Computed values

Task: estimate the DFT (PBEsol) result for Ti5NiGe3Si3 (Imm2).
Answer: volume 15 Å3/atom

Q: What does DFT (PBEsol) give for M'-LuTaO4 (P2/c, monoclinic) (+2% uniaxial strain parallel to [010])?
A: The volume is 12 Å3/atom.
Experimentally, unstrained LuTaO4 (P2/c) has a volume of 11.92 Å³/atom (diffraction).

Q: What does DFT (PBE) give for H1 Ni2 (R-3m, rhombohedral) (-1% uniaxial strain parallel to [0001])?
A: The mean lateral strain ε_lat is 0.309 %.

Q: What does HSE06@PBE give for Ag1 Cl1 (F-43m, cubic)?
A: The calculated band gap is 2.7 eV.
As measured, Ag1 Cl1 (phase not stated) has a band gap of 3.2 eV (50 K).

Task: estimate the r2SCAN meta-GGA result for Ba1 O9 Sr2 Ti3 (P4/mmm, tetragonal).
Answer: electron effective mass m* 0.62 mₑ

Q: What does DFT (PBEsol) give for CuPt-ordered GaP0.5As0.5 (under biaxial strain of +2% in the (0001) plane, other dimensions fixed) (remark: without LO-TO splitting)?
A: The top zone-centre optical mode is 340 cm⁻¹.

Task: estimate the DFT (PBE) result for C2 N2 Ta3 W1 (Cm, monoclinic).
Answer: DOS near EF (about ±0.2 eV) 0.391 states/eV per atom

Task: estimate the DFT (PBEsol) result for Al7 As6 Ga2 P3 (Cm, monoclinic) (-1.5% uniaxial strain parallel to [100]).
Answer: electron effective mass m* 0.33 mₑ

Task: estimate the MACE-MPA-0+D3(BJ) (machine-learned potential) result for ordered Al2S1.5Se1.5 (P2/m, monoclinic) (-1.5% uniaxial strain parallel to [100]).
Answer: volume 20 Å3/atom

Q: What does MACE-MPA-0+D3(BJ) (machine-learned potential) give for Ge1 O7 Si1 Y2 (Cm, monoclinic) (remark: without LO-TO splitting)?
A: The top zone-centre optical mode is 969 cm⁻¹.

Task: estimate the optB88-vdW result for ordered Zn0.5Cd0.5Te (P3m1, trigonal) (-0.75% uniaxial strain parallel to [11-20]).
Answer: electron effective mass m* 0.06 mₑ

Task: estimate the r2SCAN meta-GGA result for Ag2NiSn (Pm).
Answer: DOS near EF (about ±0.2 eV) 0.415 states/eV per atom

Q: What does DFT (PBEsol) give for P2 Sr1 V1 (I4/mmm, tetragonal)?
A: The volume is 19 Å3/atom.

Q: What does LAK give for Sn2STe (P4/mmm) (remark: doubtful: it includes the strain energy of another functional's geometry)?
A: The enthalpy of formation is -0.1 eV atom⁻¹.

Q: What does SevenNet-l3i5 (machine-learned potential) give for Al1 Ga1 Na2 O4 (C2/m, monoclinic)?
A: The enthalpy of formation is -2.2 eV atom⁻¹.

Task: estimate the GW (G₀W₀@PBE) result for ScInN2 (P4/mmm).
Answer: calculated smallest valence-to-conduction band gap at the same k-point 1.229 eV

Task: estimate the r2SCAN meta-GGA result for Cl7 Ga4 (R-3m, rhombohedral) (under 6 GPa pressure).
Answer: calculated smallest valence-to-conduction band gap at the same k-point 3.396 eV

Q: What does WC give for Ba1 Se3 V1 (P6_3/mmc, hexagonal) (ISPIN = 1) (remark: doubtful: it includes the strain energy of another functional's geometry)?
A: The energy relative to the solution obtained from ferromagnetic initial spins is 114.4 meV per V atom.

Task: estimate the MACE-MPA-0 (machine-learned potential) result for Pb2TiTaO6 (P4/mmm) (+0.8% uniaxial strain along [110]).
Answer: volume 13 Å3/atom

Task: estimate the DFT (PBE) result for cubic SrRuO3 (Pm-3m) (at 10 GPa).
Answer: volume 12 Å3/atom
Experiment gives SrRuO3 (Pnma) at ambient pressure a volume of 12.08 Å³/atom (diffraction).

Q: What does DFT (PBE) give for Hf1 In2 Si2 Zr1 (P-3m1, trigonal) (under 8 GPa pressure)?
A: The calculated band gap is 0.0 eV.

Task: estimate the optB88-vdW result for Ga2 Li2 S1 Se3 (P3m1, trigonal) (remark: doubtful: it includes the strain energy of another functional's geometry).
Answer: enthalpy of formation -0.5 eV atom⁻¹

Q: What does DFT (PBEsol) give for PtPbSeTe (P4/mmm)?
A: The DOS near EF (about ±0.2 eV) is 0.417 states/eV per atom, the isotropic shear modulus μ (Hill approximation) is 31.57 GPa, the E_VRH is 83.84 GPa, the C11 is 139.8 GPa, the C12 is 99.48 GPa and the C13 is 19.94 GPa.

Q: What does DFT (PBEsol) give for Au1 Sb1 Sn8 (C222, orthorhombic)?
A: The lattice parameter a is 6.419 Å, the cell parameter along the b axis is 12.00 Å, the c-axis length is 6.889 Å, the calculated density is 7.937 g/cc and the avg. NN distance rNN is 2.902 Å.

Q: What does rev-vdW-DF2 give for ordered MnGa0.75Al0.25 (Pmmm, orthorhombic) (remark: doubtful: it includes the strain energy of another functional's geometry)?
A: The enthalpy of formation is -0.1 eV atom⁻¹.

Task: estimate the DFT (PBE) result for Hf1 O8 Ti1 W2 (Cmm2, orthorhombic) ((001) biaxial strain, ε = -0.75%).
Answer: lattice parameter a 6.807 Å, cell parameter along the b axis 6.827 Å, c-axis length 5.981 Å, calculated density 8.628 g/cc, avg. NN distance rNN 1.985 Å and smallest first-neighbour distance of titanium 1.980 Å

Q: What does DFT-LDA give for Ge1 Se3 Sn1 Te1 (P3m1, trigonal)?
A: The DOS near EF (about ±0.2 eV) is 0.377 states/eV per atom.

Q: What does DFT (PBEsol) give for WSiGe2 (P-4m2)?
A: The calculated band gap is 0.0 eV.

Q: What does DFT (PBE) give for Hf1 O8 V3 (Immm, orthorhombic) (under 3 GPa pressure) (remark: doubtful)?
A: The maximum spin magnetic moment on a single atom is 1.076 μB.

Task: estimate the DFT (PBE) result for BaTaTe3 (P63/mmc).
Answer: enthalpy of formation -0.8 eV atom⁻¹

Q: What does PBE+U give for K1 Mn1 O4 Y1 (Pbcm, orthorhombic)?
A: The maximum spin magnetic moment on a single atom is 3.070 μB.

Task: estimate the DFT (PBE) result for Cr1 O3 Pb1 (Pm-3m, cubic) (in the PbVO3 lattice).
Answer: net magnetic moment μ 0.4 μ_B/atom